Computed values

When Ga₂ZnPdSr (I-4m2) is calculated with rVV10, the near-Fermi-level density of states (DOS, window half-width ≈ 0.2 eV) is 0.482 states/eV per atom.
When AlNb₂Sc (P4/mmm) is calculated with DFT (r2SCAN), the a is 4.011 Å, the c-axis length is 4.576 Å, the mass per unit volume is 5.813 g/cm3 and the mean nearest-neighbour distance is 2.836 Å.
When CsK2ScP2O8 (P-3m1) is calculated with PET-OMAD-S (machine-learned potential), the atomic volume is 15 Å3/atom. Measurements on it find a volume of 14.72 Å³/atom (293 K, diffraction).
When CsNaTe (P-6m2) is calculated with PET-OMAD-S (machine-learned potential) (remark: without LO-TO splitting), the maximum zone-center phonon frequency (no LO-TO splitting) is 185 cm^-1.